Simulation summary

When Pb1 Pd1 Pt7 Ru1 [No. 139] is calculated with DFT-PBEsol, the mean linear thermal expansion at 300 K in the full quasi-harmonic approximation by PBEsol is 11.1 10⁻⁶/K and the share of the other modes' expansion at 300 K that stiffening modes cancel, by PBEsol is 0.0 %. Experimentally, Cr1 Fe1 O3 (R-3c) has a density of 5 g/cm³. We ran r2SCAN+U on Cr1 Fe1 O3 [No. 14] and found that its density is 5.21 g/cm³ and its energy above competing phases is 12 meV/atom. When Cl6 Ge1 K2 [No. 87] is calculated with HSEsol, the calculated least direct gap is 3.42 eV, the density is 2.62 g/cm³ and the energy above competing phases is 6 meV/atom. When Li1 N1 O1 Si1 [No. 29] is calculated with DFT-r2SCAN, the volume is 9.8 Å³ per atom. We ran diffusion Monte Carlo on cohesion (with LDA's fixed nodes, against r2SCAN+rVV10) on LaO2H [I4/mcm] and found that its correction by diffusion Monte Carlo to the cohesive energy is -0.04 eV per atom. We ran DFT-HSE06 on Ba1 O6 Pb1 Se1 Si1 [No. 1] and found that its calculated band gap is 4.70 eV. Experimentally, As2S3 (P21/c) has a volume of 23.14 Å³/atom (diffraction). When orpiment (arsenic trisulfide) is calculated with r2SCAN+rVV10, the volume is 23.6 Å³ per atom. When Cu3 F14 Mn4 [No. 143] is calculated with DFT-r2SCAN, the density is 4.38 g/cm³, the energy above competing phases is 55 meV/atom and the cohesive energy is 4.15 eV/atom. We ran DFT-r2SCAN on Li3Bi [P3m1] and found that its net moment is 0.00 μB per atom. When Be1 C2 N2 [No. 215] is calculated with DFT-r2SCAN, the energy of formation is -0.14 eV per atom. We ran r2SCAN+U on Fe2 Ge1 O5 [No. 141] and found that its energy of formation is -1.71 eV per atom. We ran DFT-HSE06 on Pb2OF2 [Pnma] and found that its calculated band gap is 3.85 eV. We ran DFT-r2SCAN on Li4Ga3H12(BH4) [Pm] and found that its volume is 10.2 Å³ per atom. When Cr1 Ge2 Na1 O6 [No. 15] is calculated with r2SCAN+rVV10, the energy of formation is -2.08 eV per atom. We ran DFT-r2SCAN on Be2 O4 Ti1 [No. 148] and found that its calculated least direct gap is 4.27 eV. When K5 Mn6 Sb6 [No. 35] is calculated with DFT-PBE, the energy of formation is -0.17 eV per atom. When As1 H3 La2 [No. 164] is calculated with DFT-r2SCAN, the bulk modulus is 74 GPa. We ran r2SCAN+U on Co2 Cs5 O7 [No. 64] and found that its volume is 23.7 Å³ per atom. We ran DFT-HSE06 on LaMoBO6 [P21] and found that its calculated least direct gap is 5.29 eV. We ran DFT-PBE on ScCrReB6 [Pmma] and found that its calculated band gap is 0.00 eV. When Co3O4 (cobalt(II,III) oxide) [No. 43] is calculated with r2SCAN+U, the calculated least direct gap is 1.25 eV. We ran r2SCAN+rVV10 on Cl2 Cs4 Te1 [No. 123] and found that its density is 3.94 g/cm³, its energy above competing phases is 46 meV/atom and its cohesive energy is 3.01 eV/atom. We ran DFT-r2SCAN on Ga5 Li2 Mn5 [No. 123] and found that its shear modulus is 30 GPa and its Young's modulus is 77 GPa. When S2 U1 Y1 [No. 166] is calculated with DFT-r2SCAN, the volume is 21.5 Å³ per atom. As measured, Cs2CdCl4 (Ruddlesden-Popper n=1, I4/mmm) has an optical gap of 4.91 eV (nanostructure, 11 nm, diffuse reflectance UV-vis). When K2NiF4-type cesium tetrachlorocadmate is calculated with HSEsol, the calculated band gap is 4.50 eV. When Na1 S2 Sc1 [No. 166] is calculated with HSE06, on the structure from r2SCAN+rVV10, the electronic permittivity in HSE06 is 5.15. When Al1 O3 Pb1 [No. 146] is calculated with DFT-r2SCAN, the bulk modulus is 155 GPa. When ordered CdAs0.5P1.5 [No. 7] is calculated with r2SCAN+rVV10, the net moment is 0.00 μB per atom. We ran r2SCAN+U on Rb7Mn8F23 [Amm2] and found that its largest atomic moment is 4.24 μB, its magnetisation is 0.00 T and its lead of parallel spins over the best other order is -26 meV per magnetic atom. We ran r2SCAN+rVV10 on Cs2Tl4SbF9 [P1] and found that its density is 6.86 g/cm³, its energy above competing phases is 34 meV/atom and its cohesive energy is 3.71 eV/atom. When MnV2O6 (manganese metavanadate) [No. 14] is calculated with r2SCAN+U, the density is 4.44 g/cm³ and the energy above competing phases is 57 meV/atom. When Cu1 Lu1 Te2 [No. 160] is calculated with r2SCAN+rVV10, the net moment is 0.00 μB per atom.